Calculated properties

formula, symmetry, case, functional, result, experimental value
Ca6Pd5, C2/m, "Cu substituting for Pd (site 1 of 3), 1 in 15", r²SCAN, a-axis lattice constant 8.607 Å; unit cell dimension b 14.88 Å; length of lattice vector c 4.961 Å; average nearest-neighbor distance at the 8-coordinate dopant site 3.064 Å; relative change in volume per atom 0.228 %, -
tetragonal KTaN2, I-42d, "neutral V_Ta defect, 32-atom cell", HSE, calculated largest gap near EF 1.750 eV; calculated E_gap (HOMO-LUMO) 0.000 eV; net μ_spin per cell 5 μ_B; largest on-site spin moment 0.669 μ_B, "undoped KTaN2 (Pbca): band gap = 2.5 eV (powder, diffuse reflectance)"